Benchmark for C8H8N2O2 (C2/c)

### Volume
| source | value | notes |
|---|---|---|
| lab | 9.64 Å³/atom | 173 K, diffraction |
| lab | 9.38 Å³/atom | 133 K, diffraction |
| r2SCAN+D3(BJ) | 8.958 Å³/atom | calculated |
| rVV10 | 9.037 Å³/atom | calculated |
| HSE06+D3(BJ) | 9.303 Å³/atom | calculated |
| r2SCAN+D4 | 8.87 Å³/atom | calculated |